Calculated properties

Within DFT-PBEsol, hexagonal VMoP$_{2}$ (P$\bar{6}$m2, #187) is found to have a volume of 13.5 Å³/atom. In the lab, C7H5Br2NO2 (P-1) at ambient pressure shows a volume of 12.35 Å³/atom (293 K, diffraction). triclinic C$_{7}$H$_{5}$Br$_{2}$NO$_{2}$ (P$\bar{1}$, #2) (at 1.5 gigapascals) was studied in r2SCAN+D3(BJ), where its volume equals 11.0 Å³/atom. Within DFT-r2SCAN, trigonal Cu$_{2}$SnSTe$_{2}$ (P3m1, #156) is found to have a volume of 21.4 Å³/atom. Within PET-MAD-S 1.6+D3(BJ) (machine-learned potential), cubic Cs$_{2}$NaSbBr$_{6}$ (Fm$\bar{3}$m, #225) is found to have a volume of 35.7 Å³/atom. Measurements on unstrained Ti4AlN3 (P63/mmc) find a volume of 11.33 Å³/atom (diffraction). Ti4AlN3 (P63/mmc) (-1.2% biaxial strain in the (0001) plane) was studied in GFN1-xTB (tight binding), where its volume equals 10.1 Å³/atom. monoclinic CaPbCu$_{4}$O$_{6}$ (P2$_{1}$/m, #11) was studied in DFT-PBEsol, where its volume equals 13.0 Å³/atom. MgCdS2 (Amm2) was studied in DFT-HSE06, where its volume equals 25.8 Å³/atom. tetragonal Rb$_{2}$CaMgSb$_{2}$ (P$\bar{4}$m2, #115) (ε_[001] = -1%, uniaxial) was studied in PET-MAD-S 1.6 (machine-learned potential), where its volume equals 37.0 Å³/atom.